Computed values

MACE-MPA-0 (machine-learned potential) run on Co2NiSi2 in P3m1 finished: formation energy = -0.11 eV/atom
DFT (PBEsol) run on CaRuO4 in I41/amd finished: largest spin moment on one atom = 0.977 μB, median energy of the optical transitions = 3.631 eV
hybrid DFT (HSE06) run on Pd3Ge in Fm-3m (remark: doubtful: it includes the strain energy of another functional's geometry) finished: formation energy = -0.46 eV/atom
BEEF-vdW run on TaNbN in P4/nmm finished: bulk modulus = 252 GPa
rVV10 run on C12H4F4Cl2Se2 in P-1 (remark: doubtful: the cell isn't fully relaxed; without LO-TO splitting) finished: highest zone-center phonon frequency = 3102 cm-1
PBE0 run on CaSiF6 in R-3, -1% uniaxial strain parallel to [0001] finished: calculated smallest direct gap = 10.52 eV, median energy of the optical transitions = 20.18 eV
DFT (PBEsol) run on Hf2ZrTiN4 in Pmmm finished: volume = 11.0 Å³/atom
DFT (PBEsol) run on Ga2CrTeO8 in Cmmm, +1.2% biaxial strain in the (001) plane finished: volume = 10.4 Å³/atom
DFT-LDA run on hcp Au finished: volume = 16.9 Å³/atom; vs experimental value: volume 17.77 Å³/atom (diffraction)
DFT (r2SCAN) run on Mg3Pb4S7 in R-3m, +2.25% shear strain between [1-100] and [0001] finished: calculated smallest direct gap = 1.249 eV
r2SCAN+rVV10 run on Ba2Ca2As2O in I4/mmm finished: mean electron effective mass = 0.23 m_e
MACE-MPA-0 (machine-learned potential) run on VMnFeIn in F-43m finished: bulk modulus = 122 GPa
DFT (PBEsol) run on PuSe2 in P4/nmm finished: density of states within about 0.2 eV of the Fermi level = 2.112 states/eV per atom, spin polarisation near the Fermi level = 93.04 %, largest spin moment on one atom = 4.783 μB
r2SCAN+D3(BJ) run on LaClAt2 in R3m, +1% biaxial strain in the (0001) plane finished: volume = 40.0 Å³/atom
DFT-LDA run on C14H4Se12 in P-1 finished: calculated band gap = 0.74 eV
DFT (PBEsol) run on BiCN2F in Cmcm (remark: doubtful) finished: hole mass (harmonic mean over directions) = 0.673 m_e